Simulation summary

compound & symmetry & case & theory & remark & result & lab value \\
\hline
Ag$_{5}$PS$_{4}$Cl$_{2}$ & Amm2 & - & GLLB-SC & - & harmonic average of the effective mass of holes over crystal directions 1.335 m_e & - \\
InGaAl2O6 & Cm & - & LDA & - & harmonic average of the effective mass of holes over crystal directions 2.598 m_e & - \\
MgZnGe$_{2}$O$_{6}$ & R3 & - & mBJ & - & harmonic average of the effective mass of holes over crystal directions 2.059 m_e & - \\
Mg$_{3}$CdZn$_{2}$O$_{6}$ & Cm & -1.5% uniaxial strain along [010] & PBEsol & doubtful: the differences between the cells may be largely numerical noise or rounding & harmonic average of the effective mass of holes over crystal directions 0.925 m_e & - \\
Ca$_{2}$In$_{2}$O$_{5}$ & Pmm2 & - & r2SCAN & doubtful & harmonic average of the effective mass of holes over crystal directions 1.466 m_e & - \\
Ba$_{3}$ZrTi$_{2}$O$_{9}$ & Pmm2 & - & PBEsol & doubtful & harmonic average of the effective mass of holes over crystal directions 1.286 m_e & - \\
barium monoferrite (BaFe$_{2}$S$_{4}$) & I4/m & +0.8% biaxial strain in the (001) plane & PBE & - & harmonic average of the effective mass of holes over crystal directions 2.254 m_e; largest atomic spin magnetic moment 2.607 Bohr magnetons; strain energy per atom 0.428 meV per atom; direction-averaged in-plane stress σ$_{ip}$ (positive for tension) 0.542 GPa & - \\
β-NaS & P63/mmc & - & PBE+D3(BJ) & - & harmonic average of the effective mass of holes over crystal directions 0.964 m_e & - \\
Ge2N2O & Cmc21 & - & PBE & - & harmonic average of the effective mass of holes over crystal directions 1.522 m_e & - \\
NaInGeS$_{4}$ & P6$_{3}$ & - & GLLB-SC & doubtful & harmonic average of the effective mass of holes over crystal directions 1.550 m_e & - \\
tin dioxide & P3$_{2}$21 & - & r2SCAN & doubtful & harmonic average of the effective mass of holes over crystal directions 3.785 m_e & - \\
MgPbSSe & P3m1 & - & WC & - & harmonic average of the effective mass of holes over crystal directions 0.590 m_e & - \\
Bi$_{3}$V$_{3}$N$_{8}$ & Pm & - & PBE & - & harmonic average of the effective mass of holes over crystal directions 0.761 m_e & - \\
GaAl$_{2}$P$_{3}$ & P3m1 & on the lattice of InAl2P3 & PBE+D3(BJ) & - & harmonic average of the effective mass of holes over crystal directions 0.262 m_e & - \\
proustite silver thioarsenite & - & +3% uniaxial strain along [0001], other dimensions held & PBEsol & - & harmonic average of the effective mass of holes over crystal directions 0.532 m_e; strain energy per atom 1.515 meV per atom; tension-positive uniaxial stress 0.835 GPa & - \\
Ge$_{3}$Si$_{3}$N$_{8}$ & Pm & -1% biaxial strain in the (100) plane & PBEsol & doubtful & harmonic average of the effective mass of holes over crystal directions 1.657 m_e & - \\
MgZn$_{7}$O$_{8}$ & Pm & +1.6% biaxial strain in the (010) plane & PBE & - & harmonic average of the effective mass of holes over crystal directions 0.509 m_e; strain energy per atom 3.416 meV per atom; direction-averaged in-plane stress σ$_{ip}$ (positive for tension) 2.951 GPa & - \\
HfSiC$_{2}$ & P6$_{3}$mc & - & PBEsol & - & harmonic average of the effective mass of holes over crystal directions 1.235 m_e & - \\
bütschliite K$_{2}$CaC$_{2}$O$_{6}$ & - & - & r2SCAN & doubtful & harmonic average of the effective mass of holes over crystal directions 2.293 m_e & - \\
H$_{4}$MnO$_{2}$BrCl & Cm & - & PBE+U & doubtful & harmonic average of the effective mass of holes over crystal directions 1.350 m_e & - \\
Ge4SSe2Te & Pm & - & rev-vdW-DF2 & - & harmonic average of the effective mass of holes over crystal directions 0.312 m_e & - \\
boron nitride & Fmm2 & +2.4% uniaxial strain along [100], other dimensions held & rev-vdW-DF2 & - & harmonic average of the effective mass of holes over crystal directions 0.945 m_e; strain energy per atom 13.32 meV per atom; tension-positive uniaxial stress 19.75 GPa & - \\
α-germanium monosulfide & - & - & LDA & - & harmonic average of the effective mass of holes over crystal directions 0.325 m_e & hole mass 1.59 m_e (orthorhombic layered, along b, 77 K, ARPES) \\
HfZrSi$_{2}$O$_{8}$ & I$\bar{4}$ & - & PBEsol & - & harmonic average of the effective mass of holes over crystal directions 1.447 m_e & - \\